First-principles data

formula & symmetry & theory & volume [Å³ per atom] & lab value \\
\hline
Ca2Pt2GaGe3 & Cm & r2SCAN & 19.0 & - \\
HfPd9Ag2 & P4/mmm, tetragonal & r2SCAN & 15.6 & - \\
AgIn3Bi & P2_1/m, monoclinic & r²SCAN+rVV10 & 25.4 & - \\
ScAgAu2Zn2 & P-3m1 & r2SCAN & 17.1 & - \\
RaSi7N10 & Pc, monoclinic & r2SCAN & 11.9 & - \\
AgCuSe & Cmcm, orthorhombic & r2SCAN & 20.0 & AgCuSe (Pmmn): volume = 17.57 Å³/atom (diffraction) \\
C30H28N2O14Zn3 & P-1, triclinic & r²SCAN+rVV10 & 9.9 & - \\
Tl2InCrCl6 & R-3, rhombohedral & r²SCAN+U+rVV10 & 27.3 & - \\
LaY2Rh3 & P-3m1, trigonal & r2SCAN & 21.0 & - \\
MgPt3In2 & P2/m & r2SCAN & 17.0 & - \\
TiTaMn2Ir2Al2 & P-4m2 & r2SCAN & 13.8 & - \\
LiInCl2 & Ima2, orthorhombic & r²SCAN+rVV10 & 25.0 & - \\
Y2Pt3InGa4 & P-4m2, tetragonal & r2SCAN & 19.1 & - \\
LiPb2CeS4 & P2/m, monoclinic & r2SCAN & 24.9 & - \\
Li4BeCl6 & Cc & r2SCAN & 20.3 & - \\
FrYTe4 & P4/nbm, tetragonal & r²SCAN+rVV10 & 37.6 & - \\
CaFeV(P2O7)2 & P1, triclinic & r²SCAN+U & 13.1 & - \\
RbCdInF6 & Imma, orthorhombic & r2SCAN & 19.2 & - \\
Sc8CoAg2 & Cm, monoclinic & r2SCAN & 21.8 & - \\
ZnIn2Te2Se2 & C2, monoclinic & r²SCAN+rVV10 & 30.2 & - \\
Ti6In2Si & P-62m, hexagonal & r2SCAN & 18.1 & - \\
Mg2Rh6N & Fm-3m, cubic & r2SCAN & 13.5 & - \\
NaCuRhCl6 & C2/c, monoclinic & r²SCAN+U & 22.4 & - \\
BaCa2Pd2 & C2/m, monoclinic & r2SCAN & 31.0 & - \\
La3Zn2In & Cmmm, orthorhombic & r2SCAN & 28.1 & - \\
BaYSn3 & Cmcm, orthorhombic & r2SCAN & 32.7 & - \\
FeCo2 & P-3m1, trigonal & r2SCAN & 11.2 & - \\
CsAcMnTe3 & P2_1/m, monoclinic & r²SCAN+rVV10 & 42.6 & - \\
BaSrAuGe3 & Fmmm, orthorhombic & r2SCAN & 26.5 & - \\
Ce3Pr2TbN6 & C2/m & r2SCAN & 16.5 & - \\
C4H8ClN5 & P-1 & r²SCAN+rVV10 & 9.4 & volume = 9.85 Å³/atom (291 K, diffraction) \\
Ca2YCu2Al7 & R-3m & r2SCAN & 18.7 & - \\